TiW (space group I4/mmm) / PBEsol / volume 15.8 Å³/atom
wurtzite magnesium telluride, +0.75% biaxial strain in the (0001) plane / WC / volume 33.6 Å³/atom [measured: unstrained MgTe (P63mc): volume 33.00 Å³/atom (diffraction)]
Mg$_4$YSc$_3$Ir$_2$ (space group Amm2, No. 38), -0.75% biaxial strain in the (010) plane / HSE06 / volume 21.5 Å³/atom
SrNiBr$_6$ (space group R$\bar{3}$m, No. 166) / PET-MAD-S 1.6 (machine-learned potential) / volume 29.7 Å³/atom
HfNbBN (space group R3m, No. 160) / GAM / volume 11.9 Å³/atom
Pb$_2$MgSSe$_2$ (space group Imm2, No. 44) / mBEEF / volume 25.6 Å³/atom
α-lithium oxide, -3% biaxial strain in the (110) plane / PET-OMat-S (machine-learned potential) / volume 7.9 Å³/atom [measured: unstrained Li2O (Fm-3m): volume 8.18 Å³/atom (diffraction)]
InAl$_4$N$_5$ (space group R$\bar{3}$m, No. 166), +0.8% biaxial strain in the (0001) plane / r2SCAN / volume 9.2 Å³/atom
cupric oxide (space group P4$_2$/mmc, No. 131), +4.5% biaxial strain in the (100) plane / optB88-vdW / volume 11.6 Å³/atom [measured: unstrained CuO (C2/c): volume 10.13 Å³/atom (diffraction)]
zinc-blende mercury sulfide, +3% biaxial strain in the (001) plane / r2SCAN / volume 26.3 Å³/atom [measured: unstrained HgS (F-43m): volume 25.05 Å³/atom (diffraction)]
CaMgVI$_6$ (space group P312, No. 149) / HSE06+D3 / volume 37.0 Å³/atom
AuInSn (space group P4/nmm, No. 129) / r2SCAN / volume 23.1 Å³/atom
Ag5Sn (space group C2), -2% biaxial strain in the (100) plane / HSE06 / volume 18.3 Å³/atom
Sc$_3$Se$_2$S (space group Immm, No. 71), -1% uniaxial strain along [001] / MS0 / volume 19.7 Å³/atom
CoAsO$_4$ (space group C2/m, No. 12), +2.4% biaxial strain in the (100) plane / HSE06+D3(BJ) / volume 10.4 Å³/atom
CaP$_2$N$_4$ (space group Cc, No. 9) / BEEF-vdW / volume 11.9 Å³/atom
PrRuSi (space group P4/nmm, No. 129) / r2SCAN / volume 21.0 Å³/atom [measured: volume 20.15 Å³/atom (diffraction)]
Ag$_2$HgGaF$_6$ (space group C2/m, No. 12) / r2SCAN / volume 13.5 Å³/atom
cobalt disilicide (space group I4/mcm, No. 140), at 1.5 GPa / SCAN+rVV10 / volume 11.6 Å³/atom [measured: CoSi2 (Fm-3m) at ambient pressure: volume 12.87 Å³/atom (diffraction)]
Mg$_5$C (space group R$\bar{3}$m, No. 166) / optPBE-vdW / volume 20.3 Å³/atom
rhombohedral molybdenum disulfide, +3% uniaxial strain along [11-20] / LDA / volume 17.2 Å³/atom [measured: unstrained MoS2 (R3m): volume 17.68 Å³/atom (diffraction)]
orthorhombic silicon diselenide, at 1 GPa / r²SCAN+D3(BJ) / volume 26.2 Å³/atom [measured: SiSe2 (Ibam) at ambient pressure: volume 28.28 Å³/atom (diffraction)]
In$_4$GaAl$_3$As$_8$ (space group P$\bar{4}$m2, No. 115) / r2SCAN / volume 25.5 Å³/atom
CdZn$_4$Se$_4$Te (space group R3m, No. 160), at 0.5 GPa / Stillinger-Weber (force field) / volume 24.6 Å³/atom